First-principles data

Ge5Si (Imm2), (100) surface, 6.1 Å film, hydrogen-capped / PBE0@PBE / theoretical band gap 2.66 eV
BaZrO3 (I4/mcm), neutral Zr vacancy defect, simulation box of 30 atoms / PBEsol / theoretical largest eigenvalue gap in the neighborhood of the Fermi level 2.718 eV / theoretical energy gap between occupied and unoccupied states 0.000 eV [lab value: undoped BaZrO3 (Pm-3m): band gap 5.1 eV (powder, UV-vis diffuse reflectance)]
ordered In0.2Ga0.4Al0.4P (Cm) / PBE / formation energy from the elements -0.46 eV per atom
B2NP (R3m), neutral N vacancy, 28-atom cell / PBE / theoretical largest eigenvalue gap in the neighborhood of the Fermi level 0.549 eV / theoretical energy gap between occupied and unoccupied states 0.000 eV